Simulation summary

DFT (LDA) predicts that a (001) film of ScS (about 8 Å thick, with In for the outermost Sc) has a work function of 4.48 eV.
DFT-PBEsol gives the (11-20) surface of InAlN2 (space group P3m1) (9.9 Å film) a surface energy of 1.48 J/m².
DFT-PBEsol gives an α-germanium monotelluride(11-20) slab (space group R3m) (t$_{film}$ = 10.4 Å) a surface energy of 0.40 J/m².
PET-OMat-S+D3(BJ) (machine-learned potential) gives hexagonal cadmium(II) sulfide a volume of 25.2 Å³ per atom. In experiments on it, the volume is 25.12 Å³/atom (diffraction).
DFT-PBE gives TiVO$_{4}$ (space group Cmmm) a volume of 10.4 Å³ per atom.
MACE-MPA-0 (machine-learned potential) gives RhCo$_{4}$ (space group Immm) (remark: without LO-TO splitting) a highest zone-center phonon of 217 cm⁻¹.
DFT-PBE predicts that a CoNiSi$_{2}$(001) slab (space group P2$_{1}$) (t$_{film}$ = 13.4 Å) has a mean distance to the nearest neighbour of 2.318 Å, a distance between the film's outermost nuclei of 11.96 Å and a shortest distance between two atoms of 2.283 Å.
LDA (VWN) predicts that an isolated sheet of 2H-tungsten telluride (space group P6$_{3}$/mmc) (1 layer thick) has an electron effective mass of 0.32 electron masses.
PBE+U gives MnBi$_{2}$Te$_{4}$ (space group R-3m) a magnetic moment of 0.71 μB per atom.
DFT-PBE predicts that Pt substituting for Cu in LaCu2In (space group Fm-3m) (1 in 16) has a density of states within about 0.4 eV of the Fermi level of 0.447 states/eV per atom.
DFT-HSE06 predicts that a sheet of Sc2Ge2S5 (space group P-3m1) (1 layer) has an electron affinity of 4.81 eV.
DFT-PBEsol gives a neutral vacancy on the Li sublattice in LiGdSe$_{2}$ (space group R-3m) (28-atom host supercell, chemical potentials taken from the elemental phases) a formation energy of 2.99 eV.